B1 Fe1 O3 Rb1 in No. 19 by r²SCAN → net magnetization 0.00 Bohr magnetons per atom
Ag1 Co4 Cu3 in No. 139, [001] axis strained uniaxially by +2.4% by PBE → net magnetization 0.89 Bohr magnetons per atom
Al6 As3 P1 Sb2 in No. 156 by PBE → density of states N(E) averaged over approximately E_F ± 0.4 eV 0.330 states/eV per atom
As1 Bi1 Se1 Te2 in No. 160, in the unit cell of BiSbSeTe2 by HSE06 → calculated band gap E_g 0.32 eV
Lu1 O3 Sc1 in No. 160 by PBEsol → enthalpy of formation -3.67 eV per atom
zinc-blende AlP, [001] axis strained uniaxially by -0.75% by GW (G₀W₀@PBE) → calculated band gap E_g 2.21 eV [lab value: unstrained AlP (zincblende, F-43m): band gap 2.42 eV (300 K, indirect)]
Na3LiBr4 in P-43m by PET-OMAD-S (machine-learned potential) → VRH shear modulus G 1.61 GPa, aggregate Young's modulus Y (VRH) 4.67 GPa, elastic stiffness c11 15.98 GPa, elastic stiffness c12 14.15 GPa, elastic stiffness c44 2.36 GPa
La2GeBr2, sheet, +0.8% biaxial strain in its plane by TPSS → ionization potential (IP) 4.70 eV
Ge1 Ni2 Si2 in No. 139 by optB86b-vdW → density of states N(E) averaged over approximately E_F ± 0.2 eV 0.468 states/eV per atom
Ba1 F4 Zn1 in No. 36, [100] axis strained uniaxially by +1% by PBEsol → volume per atom 14.8 Å³/atom [lab value: unstrained Ba1 F4 Zn1 (Cmc21): volume 14.72 Å³/atom (113 K, diffraction)]
Si2GeSn in P3m1, -1.6% uniaxial strain along [11-20] by PET-MAD-S 1.6 (machine-learned potential) → strain energy per atom 2.113 meV/atom, axial stress under uniaxial loading (tensile positive) -1.678 GPa
ordered MgSn0.5Si0.5N2 in No. 5, under 16 GPa pressure by r²SCAN → longest Mg bond length in the first coordination shell 2.039 Å, volumetric strain -8.111 %
Ag3 Li3 Sn2 in No. 25, +1% (001) biaxial strain by PBEsol → volume per atom 17.5 Å³/atom
Co3 Mo1 Ru3 W1 in No. 6 by LDA → density of states N(E) averaged over approximately E_F ± 0.2 eV 0.773 states/eV per atom
C1 O4 Pb1 in No. 125 by LDA → volume per atom 10.0 Å³/atom
Se8 Sn3 Zr1 in No. 164, -0.75% (0001) biaxial strain by rVV10 → lattice parameter a 3.872 Å, lattice parameter c 24.62 Å, ρ 5.608 g/cm^3, ⟨d_NN⟩ 2.758 Å, shortest Se nearest-neighbour distance 2.735 Å, longest Se bond length in the first coordination shell 2.766 Å